Computed values

Q: What does WC give for a (110) slab of MgC2 (approx. thickness 14 Å, Ge instead of the outermost C)?
A: The calculated Eg is 1.43 eV.

Q: What does HSE06 give for a neutral Ga vacancy (VGa) (10-fold site) in Ga6Zn2Ba (#123) (36 atoms/cell)?
A: The average DOS within approximately ±0.4 eV of the Fermi level is 0.285 states/eV per atom.

Q: What does PBEsol+DMFT give for a S substitutional on P (SP) in MnBaP (#129) (site fraction 1/8)?
A: The largest local d moment surviving at long times in the paramagnet is 1.634 μ_B and the largest instantaneous d-shell moment m_inst is 2.445 μ_B.

Q: What does HSE06 give for Ir2Rh7 (P-31m) (remark: doubtful: it includes the strain energy of another functional's geometry)?
A: The formation enthalpy is -0.01 eV/atom.

Task: estimate the PBEsol result for a (101) slab of Hf3Si2 (approx. thickness 8 Å, Ti instead of the outermost Hf).
Answer: mean nearest-neighbour (NN) spacing 2.583 Å, z_max − z_min of the atomic positions 7.142 Å and substituent–host NN distance in the slab 2.496 Å

Task: estimate the r2SCAN+rVV10 result for a neutral La self-interstitial (La_{i}) in MoLa2O6 (#14) (36 atoms/cell).
Answer: calculated largest eigenvalue gap in the neighborhood of the Fermi level 2.183 eV and calculated energy gap between occupied and unoccupied states 0.595 eV
Experiment gives undoped MoLa2O6 (I-42m) a band gap of 3.65 eV (powder, absorption edge from reflection spectrum).

Task: estimate the HSE06 result for ordered Cd0.25Hg0.75Te(11-20) surface (#160) (thickness t = 4.6 Å).
Answer: calculated Eg 2.11 eV

Q: What does PBEsol give for KHO(010) surface (#14) (thickness t = 5.9 Å)?
A: The calculated Eg is 2.87 eV.

Task: estimate the PBEsol result for a neutral O vacancy (VO) (site 3 of 4) in GaSc3O6 (#36) (relative to the pure elements, supercell of 40 atoms).
Answer: formation energy E_f 6.25 eV

Task: estimate the r2SCAN result for Ca4Sb2N (#139).
Answer: lattice parameter a 4.780 Å, unit cell dimension c 15.99 Å, mass per unit volume 3.797 g/cm3, mean nearest-neighbour (NN) spacing 2.665 Å and separation of the closest pair of atoms 2.390 Å

Task: estimate the rev-vdW-DF2 result for NbSe2 (#194).
Answer: average DOS within approximately ±0.4 eV of the Fermi level 0.629 states/eV per atom

Task: estimate the optB86b-vdW result for V2W6CN7 (P3m1) (remark: doubtful: it includes the strain energy of another functional's geometry).
Answer: formation enthalpy -0.61 eV/atom

Q: What does PBEsol give for an In substitutional on Ge (InGe) in Cr3GeC (#63) (site fraction 1/6)?
A: The energy of substitution is 1.57 eV.

Task: estimate the r2SCAN result for the (110) surface of TiRuRhZn (F-43m) (4.3 Å film).
Answer: electron work function 4.55 eV

Q: What does r2SCAN+SOC give for P substituting for N (site 1 of 4) in InAl2N2As (Cm) (1 in 12) (remark: doubtful: it includes the strain energy of another functional's geometry)?
A: The energy of substitution is 0.55 eV.

Q: What does r2SCAN give for a Mg substitutional on Sn (MgSn) in yuanjiangite (SnAu) (site fraction 1/16)?
A: The lattice parameter a is 4.340 Å, the unit cell dimension c is 5.591 Å, the doped-site bond distance d_avg, averaged over the 6 nearest neighbours is 2.840 Å and the lattice volume change on a per-atom basis is -1.048 %.

Task: estimate the r2SCAN result for the (001) surface of MgPd2Ag6 (C2/m) (12.0 Å film) (remark: doubtful).
Answer: electron work function 4.43 eV

Q: What does v2-sregTM give for TiNbW4N6 (Pmm2)?
A: The average DOS within approximately ±0.4 eV of the Fermi level is 0.426 states/eV per atom.

Task: estimate the vdW-DF2 result for a two-dimensional (2D) nanosheet of NbS2 (#160) (4L).
Answer: energy of cleavage 0.40 J m⁻²

Q: What does rVV10 give for YLaSeS (#160) (remark: doubtful: it includes the strain energy of another functional's geometry)?
A: The formation enthalpy is -2.04 eV/atom.

Q: What does PET-OMAD-S (machine-learned potential) give for Zr8N8TeSe3 (Imm2)?
A: The bulk modulus B is 150 GPa.

Q: What does PBEsol give for ordered Sn3Te1.5Se0.5S2 (#1)?
A: The average nearest-neighbor distance around Se (CN = 5) is 2.962 Å.

Q: What does MACE-MPA-0 (machine-learned potential) give for neutral antisite Ta on the Sn sublattice (TaSn) in Sn2Ta (#151) (27-atom cell, Ta-rich growth conditions)?
A: The formation energy E_f is 0.64 eV.

Task: estimate the HSE06 result for CrRh (P4/mmm).
Answer: average DOS within approximately ±0.2 eV of the Fermi level 0.482 states/eV per atom and Fermi-surface average of vF 6.963 10⁵ m/s